Calculated properties

According to DFT-HSE06, intermetallic TiZn3 in P4/mmm has a calculated bandgap energy of 0.0 eV. According to SCAN, chalcopyrite CdGeAs2 (+1.5% [110] uniaxial strain) has a volume of 25 Å³/atom. According to DFT-HSE06, intermetallic Ti2GaSn in I-4m2 has a formation energy from the elements of -0.4 eV per atom. At the DFT-r2SCAN level, Ti6BP2 in P-62m shows a lattice parameter a of 6.565 Å, a c of 3.367 Å, a ρ of 4.756 g/cc and a mean nearest-neighbour distance of 2.463 Å. According to DFT-PBEsol, WZ InAs (+0.8% [0001] uniaxial strain) (remark: without LO-TO splitting) has a highest optical phonon frequency at Γ of 210 cm-1. In experiments on InAs (P63mc), the highest zone-centre phonon is 217.2 cm⁻¹ (nanostructure, 78 K, Raman scattering). According to MACE-MPA-0 (machine-learned potential), intermetallic TaRuPt4 in F-43m has a formation energy from the elements of 0.0 eV per atom. According to WC, NaCl-type CdSe (biaxially strained by +2% in the (001) plane) has a DOS near E_F (about ±0.2 eV) of 0.314 states/eV per atom and an average electron speed at the Fermi level of 3.999 10⁵ m/s. At the DFT-PBEsol level, NaBaAgSnS4 in I-4 (2 GPa) shows a low-frequency dielectric constant of 12. According to DFT-PBEsol, LaPdGaN in P4/nmm has a calculated bandgap energy of 0.0 eV. According to DFT-PBEsol, the zirconium arsenide Zr2As in I4/mmm has a wavenumber of the lowest-lying optical phonon at the Brillouin zone centre (negative if imaginary) of 98.40 cm-1. At the vdW-DF-cx level, SnCl2 in C2/m (remark: without LO-TO splitting) shows a highest optical phonon frequency at Γ of 232 cm-1. At the SCAN+rVV10 level, the cadmium tin selenide CdSnSe2 in P4/mmm (same cell size and shape as CdPbSe2) shows a DOS near E_F (about ±0.2 eV) of 0.166 states/eV per atom and an average electron speed at the Fermi level of 7.414 10⁵ m/s. According to PET-OMAD-S (machine-learned potential), intermetallic TiTaNb2 in Fm-3m (same cell size and shape as TiTaMo2) (remark: without LO-TO splitting) has a highest optical phonon frequency at Γ of 247 cm-1. According to optB88-vdW, the zirconium tantalum nitride ZrTaN2 in P-3m1 has a volume of 12 Å³/atom. At the HSE12+SOC level, ordered SrCuP0.5As0.5 in P-6m2 shows a volume of 22 Å³/atom. At the DFT-r2SCAN level, ordered Cd0.6Zn0.4Te in I-4m2 shows an orientationally averaged effective hole mass (harmonic average) of 0.221 mₑ. According to DFT (LDA), intermetallic LiTaIrAl in F-43m has a volume of 14 Å³/atom. At the optB88-vdW level, L12 Ni3Fe in Pm-3m (+1.2% biaxial strain in the (001) plane) shows a DOS near E_F (about ±0.2 eV) of 0.818 states/eV per atom, an average electron speed at the Fermi level of 2.672 10⁵ m/s, a degree of spin polarisation around E_F of -62.79 %, a highest spin moment of any atom of 2.845 μ_B, a strain energy of 2.519 meV/atom and an average in-plane normal stress (+ tensile, − compressive) of 2.829 GPa. Experimentally, unstrained Ni3Fe (Cu3Au type, Pm-3m) has an ordered moment of 2.97 μB (for Fe, ordered, neutron diffraction). At the DFT-HSE06 level, intermetallic Li3Pb in Fm-3m (3 GPa) shows a volume of 17 Å³/atom. As measured, Li3Pb (Fm-3m) at ambient pressure has a volume of 18.69 Å³/atom (diffraction). At the SCAN level, AlIn2Se2S2 in C2/m (remark: doubtful: it includes the strain energy of another functional's geometry) shows a formation energy from the elements of -0.7 eV per atom. According to optPBE-vdW, MoPt3 in Pmmn has a formation energy from the elements of -0.3 eV per atom. At the DFT-r2SCAN level, ordered AgAl0.5Ga0.5SeTe in C2 shows a wavenumber of the lowest-lying optical phonon at the Brillouin zone centre (negative if imaginary) of 24.20 cm-1. According to mBEEF, the barium lead tin telluride BaPb2SnTe4 in P4/mmm has a volume of 37 Å³/atom. According to DFT-PBEsol, YAgS2 in P2/m has a low-frequency dielectric constant of 15.